Computed values

Within HSE12, Mn3NP in Cmcm, No. 63 (ferromagnetic) is found to have a magnetic moment of 2.6 μB per atom.

quartz (SiO2) in P3_221, No. 154 (sheared by +3.6% between the [11-20] and [0001] axes) was studied in Vashishta (force field), where its energy relative to the unstrained cell equals 1.625 meV/atom and its shear stress equals 1.137 GPa.

TiIr4Al3 in P4/mmm, No. 123 was studied in DFT (r2SCAN), where its formation energy equals -1.1 eV per atom.

As measured, ZnTe (P63mc) has a band gap of 2.3 eV (nanostructure, micro-photoluminescence of single nanowires at room temperature). wurtzite ZnTe in P6_3mc, No. 186 was studied in hybrid DFT (HSE06), where its calculated band gap equals 2.3 eV.